| Compound | Symmetry | System | Method | Remark | Result | experiment |
|---|---|---|---|---|---|---|
| TaMn₄Al₃ | P4/mmm, no. 123 | - | PBEsol | doubtful: the cell is unstable against strain in DFT | elastic constant C44 99.33 GPa; Poisson's ratio (Hill average) 0.302; longitudinal speed of sound in a polycrystal 6.112 km/s; transverse speed of sound in a polycrystal 3.255 km/s; elastic Debye temperature 462.6 K | - |
| Nb2Fe3Co | P63/mmc | - | MACE-MPA-0 (machine-learned potential) | - | elastic constant C44 34.84 GPa; Poisson's ratio (Hill average) 0.366; longitudinal speed of sound in a polycrystal 5.179 km/s; transverse speed of sound in a polycrystal 2.380 km/s; elastic Debye temperature 338.1 K | - |
| vanadium arsenide | I4₁md, no. 109 | - | GAM | - | elastic constant C44 109.1 GPa; Poisson's ratio (Hill average) 0.234; longitudinal speed of sound in a polycrystal 6.118 km/s; transverse speed of sound in a polycrystal 3.604 km/s; elastic Debye temperature 489.1 K | - |
| Rb₂Sc₂As₂S | I4/mmm, no. 139 | - | PET-MAD-S 1.6 (machine-learned potential) | - | elastic constant C44 9.46 GPa; Poisson's ratio (Hill average) 0.216; longitudinal speed of sound in a polycrystal 3.975 km/s; transverse speed of sound in a polycrystal 2.393 km/s; elastic Debye temperature 255.6 K | - |
| Ti₂CrIr₂NiIn₂ | P4̄m2, no. 115 | - | PET-OMat-S (machine-learned potential) | - | elastic constant C44 80.81 GPa; Poisson's ratio (Hill average) 0.368; longitudinal speed of sound in a polycrystal 4.022 km/s; transverse speed of sound in a polycrystal 1.837 km/s; elastic Debye temperature 246.6 K | - |
| BeCd₆Te₇ | R3, no. 146 | at the lattice parameters of BeHg₆Te₇ | PET-OMAD-S (machine-learned potential) | - | elastic constant C44 13.44 GPa; Poisson's ratio (Hill average) 0.333; longitudinal speed of sound in a polycrystal 3.258 km/s; transverse speed of sound in a polycrystal 1.631 km/s; elastic Debye temperature 171.0 K | - |
| YTi4Mn5 | P4/mmm | - | PET-OMat-S (machine-learned potential) | - | elastic constant C44 37.96 GPa; Poisson's ratio (Hill average) 0.305; longitudinal speed of sound in a polycrystal 4.910 km/s; transverse speed of sound in a polycrystal 2.601 km/s; elastic Debye temperature 352.4 K | - |
| Cu₃CS₄ | I4̄2m, no. 121 | - | PET-OMat-S (machine-learned potential) | - | elastic constant C44 48.42 GPa; Poisson's ratio (Hill average) 0.329; longitudinal speed of sound in a polycrystal 5.809 km/s; transverse speed of sound in a polycrystal 2.935 km/s; elastic Debye temperature 392.2 K | - |
| Ti₄VGa₃ | I4/mmm, no. 139 | - | r²SCAN | - | elastic constant C44 98.67 GPa; Poisson's ratio (Hill average) 0.318; longitudinal speed of sound in a polycrystal 5.878 km/s; transverse speed of sound in a polycrystal 3.035 km/s; elastic Debye temperature 407.3 K | - |
| EuMg₂AgSi | I4mm, no. 107 | - | SevenNet-0 (machine-learned potential) | - | elastic constant C44 18.60 GPa; Poisson's ratio (Hill average) 0.328; longitudinal speed of sound in a polycrystal 3.817 km/s; transverse speed of sound in a polycrystal 1.933 km/s; elastic Debye temperature 226.7 K | - |
| TiMn₄In | F4̄3m, no. 216 | - | r²SCAN | doubtful | elastic constant C44 57.32 GPa; largest spin moment on one atom 3.749 μB; Poisson's ratio (Hill average) 0.245; longitudinal speed of sound in a polycrystal 4.984 km/s; transverse speed of sound in a polycrystal 2.897 km/s; elastic Debye temperature 374.0 K | - |
| rock-salt lanthanum monosulfide | Fm3̄m, no. 225 | - | PBEsol | - | elastic constant C44 23.12 GPa; Poisson's ratio (Hill average) 0.293; longitudinal speed of sound in a polycrystal 5.052 km/s; transverse speed of sound in a polycrystal 2.731 km/s; elastic Debye temperature 312.8 K | Debye temperature = 276 K (calorimetric, low-temperature specific heat) |
| BaYbCu₂Se₂F₂ | P4mm, no. 99 | - | SevenNet-l3i5 (machine-learned potential) | - | elastic constant C44 19.44 GPa; Poisson's ratio (Hill average) 0.322; longitudinal speed of sound in a polycrystal 3.491 km/s; transverse speed of sound in a polycrystal 1.791 km/s; elastic Debye temperature 225.2 K | - |
| Ru₅Au | P4/mmm, no. 123 | - | PET-OMat-S (machine-learned potential) | - | elastic constant C44 135.4 GPa; Poisson's ratio (Hill average) 0.289; longitudinal speed of sound in a polycrystal 5.465 km/s; transverse speed of sound in a polycrystal 2.978 km/s; elastic Debye temperature 405.6 K | - |
| Ta5C3P2 | R-3m | - | PET-OMAD-S (machine-learned potential) | - | elastic constant C44 197.1 GPa; Poisson's ratio (Hill average) 0.284; longitudinal speed of sound in a polycrystal 5.618 km/s; transverse speed of sound in a polycrystal 3.086 km/s; elastic Debye temperature 438.4 K | - |
| Ti₂Zr₂CN₃ | R3̄m, no. 166 | - | PET-MAD-S 1.6 (machine-learned potential) | - | elastic constant C44 184.2 GPa; Poisson's ratio (Hill average) 0.231; longitudinal speed of sound in a polycrystal 8.640 km/s; transverse speed of sound in a polycrystal 5.108 km/s; elastic Debye temperature 756.2 K | - |